Ba2N2Cl (C2/c, monoclinic)
functional: r²SCAN
mass per unit volume: 4.747 g/cm^3
avg. NN distance rNN: 2.186 angstrom
unit-cell parameter a: 15.56 angstrom
cell parameter along the b axis: 4.337 angstrom
cell length c: 7.153 angstrom
angle β between the conventional lattice vectors a and c: 101.4 deg

SrCaCdAsSb (Cmc21, orthorhombic), -2% axial strain in the [100] direction
functional: MS0
calculated electronic band gap: 0.76 eV

Al3PAs2 (P3m1), +0.8% biaxial strain in the (0001) plane
functional: LDA
mean atomic volume: 21.8 Å³/atom

HfV2SiC4 (P3m1, trigonal), keeping the HfCr2SiC4 lattice
functional: GGA-PBEsol
lowest optical phonon frequency at Γ (imaginary shown as negative): 84.75 cm-1

CaPtPb2O6 (Cmmm, orthorhombic), +4.5% axial strain in the [100] direction
functional: WC
remark: doubtful: the average over energy may be far from the value at the Fermi level itself, and can even change the other way
density of states within about 0.2 eV of the Fermi energy: 0.236 states/eV per atom

Ru2Al3 (I4/mmm, tetragonal), -2% axial strain in the [100] direction
functional: PET-OMat-S (machine-learned potential)
lowest optical phonon frequency at Γ (imaginary shown as negative): 142.3 cm-1

Bi2S2Te (C2/m, monoclinic)
functional: r²SCAN+D3(BJ)
unit-cell parameter a: 7.196 angstrom
cell parameter along the b axis: 4.155 angstrom
cell length c: 9.946 angstrom
mass per unit volume: 7.015 g/cm^3
avg. NN distance rNN: 2.842 angstrom
average nearest-neighbor distance around S (CN = 3): 2.748 angstrom

Cd3SeTe2 (P3m1, trigonal)
functional: HSE
calculated electronic band gap: 1.12 eV

Li2AgAs (P63/mmc, hexagonal)
functional: LDA
formation enthalpy: -0.51 eV per atom

WRuIrCu (Pmmm, orthorhombic)
functional: LDA
density of states within about 0.2 eV of the Fermi energy: 0.549 states/eV per atom
mean magnitude of the group velocity on the Fermi surface: 3.818 10⁵ m/s

zinc germanate (Imma, orthorhombic)
functional: MACE-MPA-0 (machine-learned potential)
mean atomic volume: 11.0 Å³/atom
measured: Zn2GeO4 (R-3): volume = 13.41 Å³/atom (diffraction)

Sn3GeO8 (Pmmm, orthorhombic)
functional: r²SCAN
lowest optical phonon frequency at Γ (imaginary shown as negative): 89.93 cm-1

Cd5S2Se3 (R3m, rhombohedral), -1% (0001) biaxial strain
functional: r²SCAN
lowest optical phonon frequency at Γ (imaginary shown as negative): 24.25 cm-1

CoPd2Al3 (P4/mmm)
functional: LDA
density of states within about 0.4 eV of the Fermi energy: 0.426 states/eV per atom
spin polarization near EF: 2.90 %
largest local spin magnetic moment μ_spin: 0.285 Bohr magnetons

L12 NbRu3, +2% axial strain in the [001] direction
functional: GGA-PBEsol
lowest optical phonon frequency at Γ (imaginary shown as negative): 138.5 cm-1

γ-potassium nitrate
functional: optB86b-vdW
remark: doubtful: it relaxed to a cell whose proportions differ from the given one's by over 8%
mean atomic volume: 14.6 Å³/atom
measured: volume = 15.04 Å³/atom (123 K, diffraction)

Si4As7N (R3, rhombohedral)
functional: r²SCAN
density of states within about 0.4 eV of the Fermi energy: 0.163 states/eV per atom
excess enthalpy over a mechanical mixture of Pa-3 SiN2 and Pa-3 SiAs2: 186.1 meV/atom

As2O2Se (I4/mmm, tetragonal)
functional: r²SCAN
formation enthalpy: -0.45 eV per atom

YRu2GeSi (Fmm2, orthorhombic)
functional: HSE
mean atomic volume: 16.9 Å³/atom

stannite Cu2HgGeS4 (I-42m, tetragonal), +1% (110) biaxial strain
functional: GAM
strain energy per atom: 1.191 meV/atom
average in-plane normal stress (+ tensile, − compressive): 1.016 GPa

Ba2AgAuSb2 (Pc, monoclinic), under uniaxial strain of +1% in the [100] direction, other dimensions fixed
functional: HSE
calculated Eg (direct): 0.446 eV

Mg7HgO8 (Pmmm, orthorhombic)
functional: PBEsol+D3(BJ)
conduction-band effective mass: 0.33 mₑ

RbIBrCl (R3m, rhombohedral)
functional: PET-MAD-S 1.6 (machine-learned potential)
excess enthalpy over a mechanical mixture of R-3m RbIBr2 and R-3m RbICl2: 3.572 meV/atom

magnesium boron nitride (P4/mmm, tetragonal)
functional: HSE
calculated electronic band gap: 1.36 eV